Calculated properties

compound & symmetry & system & theory & remark & result & experiment \\
\hline
Ba8In8O19 & Cm, monoclinic & - & PBE0 & - & energy of formation -2.10 eV/atom & - \\
Ho3OsO7 & C2221 & (011) surface & r²SCAN & 4f levels left out & ionization energy 5.02 eV & - \\
Y2FeSbO7 & Imma & - & HSE06, on the structure from r²SCAN+U & - & electronic permittivity in HSE06 4.20 & - \\
Ca2PtN2 & Immm & - & HSE & - & assured density-of-states mass of the holes in HSE06 1.03 mₑ & - \\
TaRu2 & I4/mmm, tetragonal & - & r²SCAN+rVV10 & - & shear modulus 68 GPa; Young's modulus 190 GPa & - \\
KSbP2Se6 & P21, monoclinic & - & r²SCAN+rVV10 & - & net moment 0.00 μB/atom & - \\
Ag2InGaS4 & I-4, tetragonal & - & r²SCANh & - & electronic permittivity 5.87; lowest optical vibration at Γ 34 cm⁻¹; highest vibration at Γ, with the longitudinal shift 376 cm⁻¹ & - \\
Ba4PdO6 & R-3c & (11-20) surface & r²SCAN & - & ionization energy 2.98 eV & - \\
CaGa4O7 & C2/c & - & r²SCAN & - & energy of formation -2.31 eV/atom & - \\
MgZnSi2Sb4 & I-4 & - & HSE & - & computed least direct gap 1.20 eV; density 4.56 g/cm³; energy above competing phases 81 meV/atom & - \\
LaYO3 & Ibca & - & HSE & - & computed least direct gap 5.24 eV; computed band gap with spin-orbit coupling 5.22 eV; density 5.55 g/cm³; energy above competing phases 32 meV/atom & - \\
Sr3Ga2N4 & Pnna, orthorhombic & - & a photodiode's simulation (drift-diffusion, with HSE06's gap and AMSET on r²SCAN's bands) & - & bandwidth-efficiency product 0.00 GHz; quantum efficiency at 470 nm 0.00 % & - \\
BiInTe & Pbam & - & r²SCAN+rVV10 & - & volume 34.9 Å³/atom & - \\
Ta5GaSn2 & I4/mcm & (100) surface & r²SCAN & - & work function 3.79 eV & - \\
Pt2SnBi & P-6m2, hexagonal & - & isotropic Eliashberg theory in r²SCAN & - & superconducting temperature by isotropic Eliashberg theory 0.3 K & - \\
NaCl-type YBi & - & - & Eliashberg theory (on r²SCAN's linear response, with PBEsol's spin-orbit correction) & - & Sommerfeld coefficient γ in r2SCAN, with any correction for spin-orbit coupling 0.72 mJ/(mol K²); superconducting temperature by anisotropic Eliashberg theory in r2SCAN, with any correction for spin-orbit coupling 0.0 K; electron-phonon coupling λ 0.11; superconducting temperature by isotropic Eliashberg theory 0.0 K; product of λ and the phonons' mean square energy in r2SCAN, with any correction for spin-orbit coupling 23 meV²; logarithmic mean energy of the phonons that couple in r2SCAN, with any correction for spin-orbit coupling 12.1 meV & - \\
CrAs & P63/mmc & (11-23) surface & r²SCAN & - & surface energy 1.38 J/m2 & - \\
Hf2Ni3 & I4/mmm, tetragonal & - & r²SCAN+rVV10 & - & mean ε2 of the transitions between bands from 800 to 2500 nm 28.5; mean absorption of a small sphere in water from 700 to 1350 nm 7.8 μm² per μm³; mean absorption of a small sphere in water from 400 to 700 nm 12.0 μm² per μm³ & - \\
rhombohedral BiFeO3 & R3c, rhombohedral & - & HSE & - & largest atomic moment 3.93 μB; magnetisation 0.00 T; lead of parallel spins over the best other order -188 meV per magnetic atom & ordered moment = 4.11 μB (rhombohedrally distorted perovskite, single crystal, for Fe); BiFeO3 (R3c): saturation magnetisation = 0.0146 T (nanostructure, 300 K, weak ferromagnetism, nanocrystalline film, from hysteresis loop) \\
Ta4CN & C2/m, monoclinic & - & r²SCAN & - & root-mean-square Fermi velocity 6.54 10⁵ m/s; plasma frequency along a 5.93 eV; plasma frequency along b 5.21 eV; plasma frequency along c 5.48 eV & - \\
Pt3S4 & R-3m, rhombohedral & - & the bands' velocities (r²SCAN, with PBEsol's spin-orbit correction) & - & plasma energy in r2SCAN 3.16 eV & - \\
Y3NiSn3 & Imm2, orthorhombic & - & r²SCAN+rVV10 & - & volume 25.1 Å³/atom & - \\
Ga3AlP4 & P-43m, cubic & - & r²SCAN & - & energy of formation -0.58 eV/atom & - \\
Zr2Si & I4/mcm, tetragonal & (001) facet & r²SCAN+rVV10 & - & surface energy 2.34 J/m2 & - \\
Mn4PdS8 & C2/m, monoclinic & - & r²SCAN, with independent particles & - & film's extinction coefficient k at 248 nm 1.66; film's refractive index n at 248 nm 1.53 & - \\
Co5Ga & P-62m, hexagonal & - & r²SCAN & - & volume 11.1 Å³/atom & - \\
YAlGe & Cmcm & (130) surface & r²SCAN & - & surface energy 0.98 J/m2 & - \\
Cu3HfTe4 & P21/m, monoclinic & - & rev-vdW-DF2 & - & energy of formation -0.26 eV/atom & - \\
V2Si2O7 & P-1, triclinic & - & r²SCAN+rVV10 & - & shear modulus 80 GPa; Young's modulus 208 GPa & - \\
rock-salt ZrC & Fm-3m & - & GGA-PBEsol & - & phonon-limited resistivity at 300 K 16.1 μΩ cm & resistivity = 64 μΩ cm (ceramic, 293 K, sintered body) \\
Sr4CaO5 & R-3m, rhombohedral & - & PBE0 & - & volume 16.4 Å³/atom & - \\
La4GeSe3 & I4/mmm, tetragonal & - & phonons alone in r²SCAN, at 300 K & - & mean free path of electrons at 300 K in r2SCAN, with any correction for spin-orbit coupling 8.8 nm; phonon-limited resistivity at 300 K in r2SCAN, with any correction for spin-orbit coupling 25.39 μΩ cm & - \\